When zinc-blende AlAs (+3% strain along [110], no Poisson relaxation) is calculated with AM05, the calculated minimum direct energy gap is 1.608 eV. Experiment gives unstrained AlAs (zincblende, F-43m) a smallest direct gap of 3.03 eV (300 K, excitonic gap, high impurity content, photoluminescence). We ran GW (G0W0@PBE) on tetragonal InAl2P2As [I-4m2, #119] and found that its calculated minimum direct energy gap is 2.463 eV. We ran HSE on trigonal ScInGaN3 [P3m1, #156] and found that its calculated minimum direct energy gap is 2.979 eV. When zinc-blende CdTe [F-43m] is calculated with HSE06@PBE, the calculated minimum direct energy gap is 1.443 eV. When CdTe (F-43m) is measured, the band gap is 1.51 eV (single crystal, 300 K, optical absorption).